NaPbIO6 (P312) | HSE06+D3 | computed band-gap energy: 3.21 eV
ZnIn2TeS3 (P2/m, #10) | HSE06+D3 | magnetic moment per atom: 0.00 Bohr magnetons per atom
B(tBu)(SMe)2, 280 °C | B3LYP-D3(BJ) saddle energies with OrbMol vibrations in transition-state theory and a hole-coating simulation | common logarithm of the pressure–time product needed to coat the hole, in Pa·s: 6.21
C impurity in Al36Ga12N48 | HSE (32% exact exchange) with Kumagai-Oba charge correction | depth of E(+/−): 1.17 eV | optical ionization energy E_opt: 2.88 eV
Ba4Pd3As3 (Amm2, #38), (001) surface | r2SCAN meta-GGA | surface energy: 0.31 J/m²
Pb8Zn3F22 (P-1, #2) | r2SCAN meta-GGA | volume: 14.6 Å³ per atom
YWN3 (Ima2) | r2SCAN meta-GGA | formation energy: -1.16 eV per atom
seligmannite PbCuAsS3 | r²SCAN+rVV10 | magnetic moment per atom: 0.00 Bohr magnetons per atom
L10 silver antimony ditelluride | r²SCAN+rVV10 | magnetic moment per atom: 0.00 Bohr magnetons per atom
Cs8BiTe (P4mm) | rev-vdW-DF2 (remark: the magnetic order is undecided) | magnetic moment per atom: 0.03 Bohr magnetons per atom
STF-framework SiO2 at a temperature of 310 K and a pressure of 2.2 bar | PBE-D3(BJ) | energy relative to quartz: 10.8 kJ/mol per T
ThW2O8 (thorium(IV) tungstate) (I4/m, #87) | r²SCAN, averaged at 300 K | average hole effective mass: 6.26 mₑ
Si: the Si(001) surface with 2 O and 4 H added, and 2 Si removed, structure 168d07 | PBEsol | E − E_start: -0.15 eV
ordered As2Te0.5Se2.5 (P2_1, #4) | HSE06 hybrid DFT | computed smallest direct band-gap energy E_g,dir: 2.06 eV
TlPbI3 (thallium lead triiodide) (Cmcm, #63) | r²SCAN+rVV10 | volume: 40.6 Å³ per atom; vs experimental value: volume 40.81 Å³/atom (diffraction)
β-PdCu | r2SCAN meta-GGA | calculated density: 10.67 g/cc | E_hull (compound itself excluded from the hull): -15 meV per atom | cohesive energy: 4.12 eV per atom | electronic DOS g(E_F): 0.55 per eV per atom